Formula  Symmetry  Case  Functional  Remark  Result  measured
Ti3Zn6Si2Ge  C2/m  -  PET-MAD-S 1.6 (machine-learned potential)  -  transverse speed of sound in a polycrystal 2.981 km/s; elastic Debye temperature 407.1 K  -
Ga2AlN3  Imm2  +2% biaxial strain in (001), no Poisson relaxation  PET-OMAD-S (machine-learned potential)  -  energy relative to the unstrained cell 10.90 meV/atom; mean in-plane stress, positive in tension 7.555 GPa  -
strontium (Sr)  Fm-3m  -  GGA-PBEsol  -  shear modulus (Hill average) 5.66 GPa; Young's modulus (Hill average) 14.73 GPa; elastic constant C11 15.07 GPa; elastic constant C12 11.02 GPa; elastic constant C44 10.91 GPa; Poisson's ratio (Hill average) 0.301  shear modulus 6.03 GPa, Young's modulus 16 GPa (fcc), C11 17 GPa (from measured phonon spectra), C12 12.04 GPa (from measured phonon spectra), C44 9.9 GPa (from measured phonon spectra), Poisson's ratio 0.28 (fcc, polycrystal)
BiNbO4  I41/a  -  GGA-PBEsol  -  mean electronic relative permittivity 6.468; long-wavelength refractive index (mean over directions) 2.543; birefringence (extraordinary less ordinary index) -0.142  -
cubic rubidium magnesium chloride  -  (110) plane strained biaxially by +0.5%  GGA-PBEsol  -  lowest optical phonon at the zone centre (negative if imaginary) 64.31 cm⁻¹; mean electronic relative permittivity 2.906; long-wavelength refractive index (mean over directions) 1.705  -
SnSi3  P-4m2  at 2 GPa  vdW-DF-C09  -  volume 23.2 Å³ per atom  -
ScAuO2  R-3m  -  GGA-PBEsol  -  volume 13.6 Å³ per atom  -
V2Cu3Zn  P4/mmm  -  r²SCAN  -  resistivity times mean free path, ρλ (along c) 14.66 10⁻¹⁶ Ω m²  -
HgBe5S3Se3  P3m1  -  SCAN+rVV10  -  volume 17.3 Å³ per atom  -
Ca2AgGaTe4  I-42m  -  DFT-LDA  -  energy of formation -0.71 eV per atom  -
GaSbTeO6  P312  -  DFT-LDA  doubtful: it relaxed to a cell whose proportions differ from the given one's by over 8%  lowest optical phonon at the zone centre (negative if imaginary) 73.29 cm⁻¹; mean electronic relative permittivity 5.966; long-wavelength refractive index (mean over directions) 2.442  -
Hf6NiGa2  P-62m  -  optB86b-vdW  -  density of states within about 0.2 eV of the Fermi level 1.060 states/eV per atom  -
Mg2CdZnO4  I-42m  (001) plane strained biaxially by +2.4%  GGA-PBEsol  -  lowest optical phonon at the zone centre (negative if imaginary) 120.8 cm⁻¹; mean electronic relative permittivity 4.238; long-wavelength refractive index (mean over directions) 2.059  -
Ag2HgSiS2Te2  Fmm2  -  r2SCAN+SOC  -  energy of formation -0.26 eV per atom  -
VRu2Zn  P4/mmm  at 8 GPa  GGA-PBEsol  -  lowest optical phonon at the zone centre (negative if imaginary) 78.79 cm⁻¹  -
ScGa2AlN4  Amm2  ε = +1.5% along [100], all other strain components zero  GGA-PBEsol  -  calculated band gap 2.24 eV  -